DFT results

cubic barium stannate, under an applied pressure of 10 GPa
functional: PET-OMAD-S (machine-learned potential)
remark: without LO-TO splitting
highest optical phonon frequency at Γ: 694 cm-1
measured: BaSnO3 (cubic perovskite, Pm-3m): highest zone-centre phonon 723 cm⁻¹ (single crystal, LO3 mode, flux-grown, far-IR spectroscopy)

Ga2Y (#191)
functional: GGA-PBEsol
remark: without LO-TO splitting
highest optical phonon frequency at Γ: 275 cm-1

TiHfC (#160)
functional: GGA-PBEsol
remark: without LO-TO splitting
highest optical phonon frequency at Γ: 616 cm-1

stishovite (SiO2) (P42/mnm)
functional: DFT-LDA
remark: without LO-TO splitting
highest optical phonon frequency at Γ: 945 cm-1
measured: highest zone-centre phonon 967 cm⁻¹ (rutile (stishovite), Raman scattering)

Ir2AgTi (#123), constrained to the TiAgAl2 lattice
functional: PET-OMAD-S (machine-learned potential)
remark: without LO-TO splitting
highest optical phonon frequency at Γ: 187 cm-1

Mo3WN4 (#187)
functional: r²SCAN
remark: without LO-TO splitting
highest optical phonon frequency at Γ: 630 cm-1

AlAgLi2 (#216)
functional: PET-OMAD-S (machine-learned potential)
remark: without LO-TO splitting
highest optical phonon frequency at Γ: 398 cm-1

Heusler Pd2LiGe (#225), uniaxially strained by -2% along [001]
functional: GGA-PBEsol
remark: without LO-TO splitting
highest optical phonon frequency at Γ: 406 cm-1

VWHfC2 (#160)
functional: GGA-PBEsol
remark: without LO-TO splitting
highest optical phonon frequency at Γ: 678 cm-1

B20 AlPt, under an applied pressure of 7.5 GPa
functional: GGA-PBEsol
remark: without LO-TO splitting
highest optical phonon frequency at Γ: 370 cm-1

hexagonal close-packed rhenium
functional: vdW-DF-C09
remark: without LO-TO splitting
highest optical phonon frequency at Γ: 116 cm-1

AgAlO2 (P63/mmc)
functional: GGA-PBEsol
remark: without LO-TO splitting
highest optical phonon frequency at Γ: 782 cm-1
measured: AgAlO2 (3-layer polytype, R-3m): highest zone-centre phonon 711 cm⁻¹ (powder, Raman)

B1 scandium arsenide, (001) biaxial strain, ε = +1.2%
functional: GGA-PBEsol
remark: without LO-TO splitting
highest optical phonon frequency at Γ: 253 cm-1

PbGe (#216), constrained to the SnGe lattice
functional: DFT-LDA
remark: without LO-TO splitting
highest optical phonon frequency at Γ: 215 cm-1

zinc-blende aluminum phosphide (#216)
functional: optB86b-vdW
remark: without LO-TO splitting
highest optical phonon frequency at Γ: 432 cm-1
measured: zone-centre TO phonon 439.4 cm⁻¹ (zincblende, single crystal)

rock-salt cesium bromide
functional: GGA-PBEsol
remark: without LO-TO splitting
highest optical phonon frequency at Γ: 73 cm-1
measured: CsBr (Pm-3m): highest zone-centre phonon 76.39 cm⁻¹ (measured phonon dispersion)

D022 titanium trialuminide, +1.6% axial strain along [001] at fixed cross-section
functional: GGA-PBEsol
remark: without LO-TO splitting
highest optical phonon frequency at Γ: 349 cm-1

zinc telluride, (001) biaxial strain, ε = -0.8%
functional: SevenNet-l3i5 (machine-learned potential)
remark: without LO-TO splitting
highest optical phonon frequency at Γ: 171 cm-1
measured: unstrained ZnTe (F-43m): highest zone-centre phonon 176.8 cm⁻¹ (inelastic neutron scattering at room temperature)

L12 PdCu3 (Pm-3m), +1.6% biaxial strain in the (001) plane, other dimensions held
functional: MEAM (force field)
remark: without LO-TO splitting
highest optical phonon frequency at Γ: 195 cm-1

Na2O (Fm-3m), -3% uniaxial strain along [001]
functional: GGA-PBEsol
remark: without LO-TO splitting
highest optical phonon frequency at Γ: 296 cm-1

AlInPSb (#156)
functional: GGA-PBEsol
remark: without LO-TO splitting
highest optical phonon frequency at Γ: 339 cm-1

chalcopyrite CuGaS2 (I-42d)
functional: GGA-PBEsol
remark: without LO-TO splitting
highest optical phonon frequency at Γ: 355 cm-1
measured: highest zone-centre phonon 372 cm⁻¹ (chalcopyrite, Raman spectroscopy)

Al2InP2As (#156)
functional: PET-OMat-S (machine-learned potential)
remark: without LO-TO splitting
highest optical phonon frequency at Γ: 426 cm-1

cubic strontium fluoride (#225)
functional: GGA-PBEsol
remark: without LO-TO splitting
highest optical phonon frequency at Γ: 284 cm-1
measured: highest zone-centre phonon 383 cm⁻¹ (fluorite, 300 K)